{"compound": "K2PtC2", "space_group": "P-3m1", "method": "DFT (r2SCAN)", "a-axis lattice constant [Å]": 5.137, "unit-cell edge length c [Å]": 5.198, "measured": "a = 5.123 Å (298 K, neutron powder diffraction)"}
{"compound": "monoclinic ordered Ge₀.₁₂₅Si₀.₈₇₅", "space_group": "C2/m", "method": "DFT (r2SCAN)", "a-axis lattice constant [Å]": 25.33, "b [Å]": 3.866, "unit-cell edge length c [Å]": 6.691, "density [g/cc]": 2.739, "nearest-neighbor distance averaged over all atoms [Å]": 2.357, "angle between the a and c axes of the conventional cell [deg]": 95.03}